Within HISS, a (010)-oriented surface of Ba2Pt2In (C2/c) (9.3 Å slab) is found to have a computed bandgap energy of 0.00 eV.
Within hybrid DFT (HSE06), the (10-10) surface of Y2Pd6Sb3 (P-62m) (6.6 Å film) is found to have a computed bandgap energy of 0.00 eV.
Within DFT (PBEsol), a (11-20)-oriented surface of LaYPS (R3m) (4.0 Å slab) is found to have a computed bandgap energy of 0.00 eV.
Within rev-vdW-DF2, Sn3Sb6Te7Se5 (P1) (remark: doubtful: the gap is so narrow that the bands may be crossed or inverted) is found to have a computed bandgap energy of 0.14 eV.
HoPtSi (Pnma) was studied in DFT (r2SCAN), where its computed bandgap energy equals 0.00 eV.
Within hybrid DFT (HSE06), a (10-10)-oriented surface of YAlSi (P-62m) (18.1 Å slab) is found to have a computed bandgap energy of 0.00 eV.
Within hybrid DFT (HSE06), the (100) surface of FeNi4Al (C2/m) (11.4 Å film) is found to have a computed bandgap energy of 0.00 eV.
Na2PtS2 (Immm) was studied in DFT-LDA, where its computed bandgap energy equals 0.50 eV.
Cr2CuN (Pmmn) was studied in PBEsol+DMFT, where its computed bandgap energy equals 0.00 eV.
Within HSEsol+SOC, the (11-20) surface of CsPtF6 (R-3m) (12.0 Å film) is found to have a computed bandgap energy of 0.00 eV.
Mo3Ru5 (P-6m2) was studied in hybrid DFT (HSE06), where its computed bandgap energy equals 0.00 eV.
The (001) surface of Co3PtNi2 (I41/amd) (21.0 Å film) was studied in DFT (PBEsol), where its computed bandgap energy equals 0.00 eV.
A (110)-oriented surface of Y5SbBi4 (I4/m) (13.9 Å slab) was studied in DFT (r2SCAN), where its computed bandgap energy equals 0.00 eV.
Y2Au2Sn (P42/mnm) was studied in hybrid DFT (HSE06), where its computed bandgap energy equals 0.00 eV.
Within hybrid DFT (HSE06), the (100) surface of K2CdCl4 (C2/m) (5.7 Å film) is found to have a computed bandgap energy of 5.05 eV.
Within hybrid DFT (HSE06), Pb2Sn2SeTe3 (C2/m) is found to have a computed bandgap energy of 0.55 eV.
NaO2Cl (C2/c) was studied in DFT-LDA, where its computed bandgap energy equals 2.41 eV.
A (100)-oriented surface of BiInSe3 (Pnma) (9.8 Å slab) was studied in DFT-LDA, where its computed bandgap energy equals 0.78 eV. When BiInSe3 (alloy, R-3m) is measured, the band gap is 0.85 eV (film, optical).
Within v2-sregTM, alpha-cristobalite silicon(IV) oxide (P41212) is found to have a computed bandgap energy of 5.67 eV. As measured, SiO2 (quartz, P3121) has a band gap of 9.0 eV (approximate).
A (11-20)-oriented surface of CsPo (P63/mmc) (6.2 Å slab) was studied in DFT (r2SCAN), where its computed bandgap energy equals 0.00 eV.
Within hybrid DFT (HSE06), the (110) surface of Sc5Ru4Au (P4/mmm) (9.1 Å film) is found to have a computed bandgap energy of 0.00 eV.
Within HISS, a (10-10)-oriented surface of PdTl2F6 (P-3m1) (10.2 Å slab) is found to have a computed bandgap energy of 4.23 eV.
Within PBEsol+D3(BJ)+SOC, Sn2Si5C (I-4) is found to have a computed bandgap energy of 0.17 eV.
The (11-20) surface of VMo2CrN4 (P-6m2) (4.1 Å film) was studied in DFT (r2SCAN), where its computed bandgap energy equals 0.00 eV.